First-principles data

At the LAK level, PrPt2 (Fd-3m) shows an a of 7.904 Å. In experiments on PrPt2 (Fd-3m), a = 7.709 Å.
At the optB86b-vdW level, Cr2N (P-31m) shows an a of 4.752 Å and a c-axis length of 4.376 Å. As measured, Cr2N (P-31m) has a = 4.806, c = 4.479 Å (ε-Cr2N, hcp Cr with ordered N, N-rich phase boundary, superstructure cell).
According to MS2, 3R-zirconium dichloride has an a of 3.390 Å and a c-axis length of 20.929 Å. Experimentally, it has a = 3.382, c = 19.378 Å (3-layer polytype, single crystal, single-crystal X-ray diffraction).
At the r2SCAN+D4 level, cristobalite-type BPO4 (I-4) shows an a of 4.320 Å and a c-axis length of 6.654 Å. Measurements on it find a = 4.345, c = 6.641 Å (powder, 295 K, X-ray diffraction).
At the HSE06+D3 level, mercurous fluoride (I4/mmm) shows an a of 3.680 Å and a c-axis length of 10.908 Å. Experiment gives HgF (I4/mmm) a = 3.66, c = 10.9 Å (calomel type (D3_1)).
According to RPBE, blue gold (AuIn2) has an a of 6.780 Å. Measurements on it find a = 6.502 Å (fluorite).
At the HSEsol level, La4Cu6MnS10 (P-1) shows an a of 6.544 Å, a b of 7.247 Å, a c-axis length of 8.714 Å, a unit-cell parameter α of 83.47 degrees, a β angle of 74.43 degrees and an angle between the a and b axes of 89.94 degrees.
According to vdW-DF2, Ba3Ta2Se9 (P21/c) has an a of 7.695 Å, a b of 12.835 Å, a c-axis length of 18.331 Å and a β angle of 97.00 degrees. When it is measured, a = 7.358, b = 12.374, c = 17.593 Å (monoclinic Ba3TM2Se9 type, 273 K, single-crystal XRD, on the paper's own axes).
According to HSE06+D3, beryllonite (sodium beryllium phosphate) has an a of 8.047 Å, a b of 7.701 Å, a c-axis length of 16.190 Å and a β angle of 119.76 degrees.
At the DFT-r2SCAN level, phenacite (beryllium silicate) shows an a of 12.465 Å and a c-axis length of 8.241 Å. In the lab, it shows a = 12.472, c = 8.252 Å (phenacite).
According to r2SCANh, wurtzite copper hydride has an a of 2.837 Å and a c-axis length of 4.542 Å. In experiments on CuH (P63mc), a = 2.893, c = 4.614 Å (wurtzite).
According to r2SCAN+D4, NaCl-type barium selenide has an a of 6.627 Å. In experiments on it, a = 6.61 Å (rock salt, X-ray diffraction).
According to vdW-DF2, ulexite (NaCaB5O6(OH)6·5H2O) has an a of 6.760 Å, a b of 8.884 Å, a c-axis length of 13.052 Å, a unit-cell parameter α of 105.28 degrees, a β angle of 90.61 degrees and an angle between the a and b axes of 108.67 degrees.
According to MS2, dimolybdenum carbide (Pbcn) has an a of 4.723 Å, a b of 6.024 Å and a c-axis length of 5.188 Å. Experiment gives Mo2C (Pbcn) a = 4.731 Å (powder XRD, on the paper's own axes).
At the DFT-PBE level, hexagonal rhenium diboride shows an a of 2.911 Å and a c-axis length of 7.494 Å. When it is measured, a = 2.9, c = 7.478 Å (hexagonal, powder).
According to DFT-HSE06, osmium sesquisilicide (Pbcn) has an a of 11.116 Å, a b of 8.931 Å and a c-axis length of 5.563 Å. In the lab, Os2Si3 (Pbcn) shows a = 11.094, b = 8.927, c = 5.551 Å (diffraction, on the paper's own axes).